Formula, Symmetry, System, experiment, Theory, Result
beryllium monoxide, #223, -, "BeO (wurtzite, P63mc): band gap = 10.6 eV", HSE12, theoretical widest DOS gap near the Fermi level EF 7.605 eV; theoretical ε(lowest unoccupied) − ε(highest occupied) 7.605 eV
(100) NaAlSi surface, #129, t_film = 8.2 Å, "bulk NaAlSi (P4/nmm): band gap = 0 eV (a metal, no gap)", r²SCAN, theoretical band gap 0.22 eV
Pt₃Au₂, #164, "cadmium substituting for gold, 1/14 substitution", -, r²SCAN, lattice parameter a 2.799 Å; unit-cell edge length c 11.91 Å; avg. dopant–NN distance (12 neighbors) 2.841 Å; relative change in volume per atom 0.139 %
TaB2, P-3m1, "Ba substituting for Ta, 1 in 18", -, r²SCAN, density of states within about 0.4 eV of the Fermi energy 0.291 states/eV per atom